Computed values

Task: estimate the r²SCAN result for silica (SiO2) (I-42d).
Answer: cell volume per atom 14.9 Å³ per atom
When SiO2 (P3221) is measured, the volume is 13.03 Å³/atom (diffraction).